Nb6Ca4O19 [I23, #197] by r2SCAN+rVV10 => cell volume per atom 13.4 Å^3/atom
Sr2N [R-3m] by rev-vdW-DF2 => cell volume per atom 28.9 Å^3/atom
GaCuBa [P213, #198] by rev-vdW-DF2 => net magnetization 0.00 μB/atom
Zn2Ni3Ca [Cmmm, #65] by r2SCAN+rVV10 => theoretical energy band gap 0.00 eV
Fe4Mn3P6O24 [P-1, #2], temperature: 300 by Boltzmann equation in PET-OMat, on a structure that the potential relaxed and DFT didn't => average lattice thermal conductivity at 300 K from the Boltzmann transport equation with a machine-learned potential 2.08 W/(m K), largest principal value of the lattice thermal conductivity tensor at 300 K (machine learning interatomic potential, phonon BTE) 2.33 W/(m K), lattice thermal conductivity along the least conductive direction at 300 K (BTE, machine-learned potential) 1.69 W/(m K), lattice thermal conductivity anisotropy ratio κ_max/κ_min at 300 K (BTE, machine-learned potential) 1.38, MLIP-BTE average κ_lat at 300 K with no isotope scattering 2.08 W/(m K), average phonon linewidth-to-frequency ratio at 300 K from the Boltzmann transport equation with a machine-learned interatomic potential 2.30 %
defect chalcopyrite In2ZnTe4 by r2SCAN+rVV10 => aa component of the lattice thermal conductivity tensor at 300 K (BTE with r2SCAN force constants) 3.60 W/(m K), BTE-calculated b-direction phonon thermal conductivity κ_ph at 300 K in r2SCAN 3.60 W/(m K), c-axis lattice thermal conductivity at 300 K from the Boltzmann transport equation with r2SCAN 3.38 W/(m K), κ-weighted median phonon MFP (r2SCAN, BTE, 300 K) 67.0 nm, isotopically pure average lattice thermal conductivity at 300 K (r2SCAN, BTE) 3.58 W/(m K), 4ph scattering rate Γ_4ph normalised by the total rate for heat-carrying modes at 300 K (BTE with r2SCAN force constants) 9.9 % [experiment: thermal conductivity 2.1 W/(m K) (300 K)]
GeSb3Te6 [R3] by r2SCAN, for the best-conducting or the mean polarisation (remark: above a zero of ε1 at 0.50 eV that is too damped to count) => lowest plasmon energy (best-conducting or mean polarization) 16.14 eV
LuTlO3 [P63cm, #185] by DFT (r2SCAN) => r2SCAN Boltzmann-transport lattice thermal conductivity κ_l along the best-conducting direction at 300 K 5.86 W/(m K)